Calculated properties

| compound | symmetry | theory | volume [Å³ per atom] | experiment |
|---|---|---|---|---|
| CdCl5K2Rb | Immm | r²SCAN+rVV10 | 30 | - |
| In2Mg2Sr | I4/mmm | r²SCAN | 28 | - |
| Ti3Zn4 | R-3 | r²SCAN | 15 | - |
| Cl2HgSn | R-3m | r²SCAN+rVV10 | 32 | - |
| Ag2S | P4/nmm | r²SCAN | 23 | Ag2S (P21/c): volume = 18.95 Å³/atom (diffraction) |
| Zr3NiIr2Zn2Al | Amm2 | r²SCAN | 17 | - |
| Cu2MnPd9 | P4/mmm | r²SCAN | 14 | - |
| Mg2PdSi2 | P4/mbm | r²SCAN | 17 | - |
| GaPdPtZn | F-43m | r²SCAN | 14 | - |
| Au2Ca2Sr3 | C2/m | r²SCAN | 36 | - |
| Cl12Na2Sr5 | C2/m | r²SCAN+rVV10 | 28 | - |
| AsNiOSi | P4/nmm | r²SCAN | 14 | - |